First-principles data

ordered Si$_{0.5}$Ge$_{2.5}$N$_{4}$ [Pm, no. 6], -0.75% uniaxial strain parallel to [001] / HSE06@PBE / calculated band gap: 4.05 eV
RuNbO$_{4}$ [Cmmm, no. 65], biaxial ε$_{∥}$ = +1.6%, (100) plane / MACE-MPA-0 (machine-learned potential) / E(ε) − E(0): 7.328 meV atom⁻¹ / mean biaxial stress (tension positive): 6.252 GPa
ordered In$_{0.5}$Al$_{0.5}$As$_{0.5}$P$_{0.5}$ [Pmn2$_{1}$, no. 31] / HSE06@PBE / calculated min. direct gap: 2.019 eV
Fe$_{3}$Si [Pm-3m, no. 221], at the lattice parameters of Fe$_{3}$Ge / r2SCAN / softest optical mode frequency at q = 0 (negative if unstable): 208.5 cm-1
ordered In$_{0.5}$Al$_{0.5}$Sb [R3m, no. 160], pressurized to 8 GPa / GW (G0W0 from PBEsol) / calculated band gap: 1.19 eV
PtNi$_{2}$ [P2/m, no. 10], biaxial ε$_{∥}$ = +0.5%, (001) plane / PBEsol / unit-cell edge length a: 4.420 Å / lattice parameter b: 2.648 Å / lattice parameter c: 6.252 Å / theoretical density: 14.19 g/cm^3 / mean distance to the closest neighbouring atom: 2.517 Å / shortest Ni nearest-neighbour distance: 2.505 Å
AgCuS [Cmcm, no. 63], +2.4% strain along the [100] axis, no transverse cell relaxation / PBEsol / calculated min. direct gap: 0.492 eV; vs experimental value: unstrained AgCuS (room-temperature orthorhombic (beta), Cmc21): band gap 0.9 eV (optical diffuse reflectance)
sinoite (Si$_{2}$N$_{2}$O), +2% uniaxial strain parallel to [001] / PBEsol / volume: 12.2 Å^3/atom; vs experimental value: unstrained Si2N2O (Cmc21): volume 11.76 Å³/atom (diffraction)